Computed values

- LaYPd2 [P4/mmm], Ag substituting for Pd, 1 in 16: r2SCAN+rVV10 mean density of states in a window of roughly ±0.4 eV centred on EF 0.744 states/eV per atom
- monoclinic Na₆H₂Cl₃F [Cm]: HSE06 mean atomic volume 18 Å³ per atom
- Hf2GaAl3 [R-3m], neutral Al-on-Hf antisite, 24-atom cell: r2SCAN mean density of states in a window of roughly ±0.4 eV centred on EF 0.353 states/eV per atom
- Nb3VO8 [C2/m]: SevenNet-0 (machine-learned potential) (remark: doubtful: the cell and its end members may not have kept one structure) energy relative to the composition-weighted average of VO₂ and NbO₂ in their Cmcm forms -128.6 meV atom⁻¹
- trigonal CoAl₆Si₂ [P31m]: r2SCAN mean density of states in a window of roughly ±0.4 eV centred on EF 0.239 states/eV per atom
- ScPdP [P-62m], (10-10) surface, 17.0 Å film: r2SCAN+SOC mean density of states in a window of roughly ±0.2 eV centred on EF 0.427 states/eV per atom
- Au₈Sb, (110)-oriented slab, about 13 Å thick: EV93 mean density of states in a window of roughly ±0.2 eV centred on EF 0.381 states/eV per atom
- tetragonal Pt₅Au (1 1 0) [P4/mmm], 5.9 Å film: r2SCAN+SOC workfunction 5.6 eV
- SiGe [Pmma], (100) surface, 7.8 Å film, hydrogen-capped: vdW-DF-cx valence band maximum below the vacuum level 4.5 eV
- Al2S2Se [C2/m], sheet, 4 layers: rVV10 hole effective mass (harmonic mean over directions) 0.408 m₀
- orthorhombic Ba₂PtSi [Amm2]: OFR2 mean density of states in a window of roughly ±0.4 eV centred on EF 0.628 states/eV per atom
- YPt2Sn [P63/mmc]: r2SCAN+rVV10+SOC (remark: doubtful: it includes the strain energy of another functional's geometry) E_form -1.1 eV per atom
- monoclinic Rh₂PdPtO₄ [P2/m]: MACE-MPA-0 (machine-learned potential) mean atomic volume 13 Å³ per atom
- gamma-TeO₂ (1 0 0) [P2₁2₁2₁], 4.3 Å film: HISS (remark: doubtful: it includes the strain energy of another functional's geometry) γ_surf 0.1 J/m^2
- tetragonal FeCoZn [I4mm]: PBEsol net magnetic moment μ 1.2 μB/atom
- orthorhombic ZrCu₆Ga₆ [Immm]: PBEsol E_form -0.3 eV per atom
- tetragonal In₂Ga₂AlAs₅ [I-4m2]: PBEsol Debye characteristic temperature from elastic data 293.0 K
- hexagonal CoFe [P-6m2], Fe-site Ni, 1 in 18: r2SCAN a-axis lattice constant 2.470 Å, unit-cell parameter c 4.281 Å, doped-site bond distance d_avg, averaged over the 12 nearest neighbours 2.502 Å, volume change per atom -0.514 %
- rhombohedral TiPd₄Al₃ (11-20) [R-3m], 6.5 Å film: r2SCAN mean nearest-neighbour distance 2.595 Å, film thickness measured between the outermost atomic centers 4.515 Å, closest atom–atom distance 2.533 Å
- tetragonal PtPd₃ [I4/mmm]: HSEsol mean density of states in a window of roughly ±0.4 eV centred on EF 1.260 states/eV per atom
- TiMoS2Se2 [Pm], I substituting for S (site 3 of 4), 25% I: LDA mean density of states in a window of roughly ±0.4 eV centred on EF 0.592 states/eV per atom
- tetragonal Au₄InSnSb₂ [I4/mmm], Au-site Ag (next to 2 In, 2 Sb and 2 Sn), 1 in 16: r2SCAN-L mean density of states in a window of roughly ±0.4 eV centred on EF 0.474 states/eV per atom
- monoclinic Ru₂Si (0 0 1) [C2/m], 5.4 Å film: r2SCAN+rVV10 mean density of states in a window of roughly ±0.2 eV centred on EF 0.916 states/eV per atom
- β-B₃Si, B-site Be (site 1 of 4), 1 in 48: HSE06 (remark: doubtful: the cell isn't fully relaxed) theoretical maximum bandgap in the neighbourhood of the Fermi energy 1.066 eV, theoretical E_LUMO − E_HOMO 0.443 eV, M_tot per cell 1 Bohr magnetons, maximum site-projected spin moment 0.099 Bohr magnetons [experiment: undoped B3Si (Imma): band gap = 2.0 eV (diffuse reflectance)]
- rock-salt HfC: r2SCAN mean atomic volume 12 Å³ per atom
- cubic CrAsSe [P2₁3]: r2SCAN mean atomic volume 19 Å³ per atom
- triclinic VPt₂S₄Te₂ [P-1]: r2SCAN+D3(BJ) a-axis lattice constant 3.550 Å, unit-cell parameter b 5.839 Å, unit-cell parameter c 9.567 Å
- WMo5Al2 [P-4m2], Ti substituting for W, 1 in 4: r2SCAN a-axis lattice constant 4.947 Å, unit-cell parameter c 4.959 Å, doped-site bond distance d_avg, averaged over the 14 nearest neighbours 2.878 Å, volume change per atom 0.048 %
- tetragonal CrAl₂ (0 0 1) [I4₁/amd], 17.3 Å film: PBEsol+DMFT largest long-lived d-shell local moment in the paramagnetic state 3.686 Bohr magnetons, maximum instantaneous local moment of a d shell 3.873 Bohr magnetons
- MnP-type ZrTe (1 1 0) [Pnma], 10.0 Å film: PBEsol mean density of states in a window of roughly ±0.2 eV centred on EF 0.870 states/eV per atom
- orthorhombic EuIn₂ [Imma]: PBEsol E_form -0.5 eV per atom
- CaPb2Te3 [P-3m1], (11-20) surface, 11.3 Å film: PBEsol γ_surf 0.5 J/m^2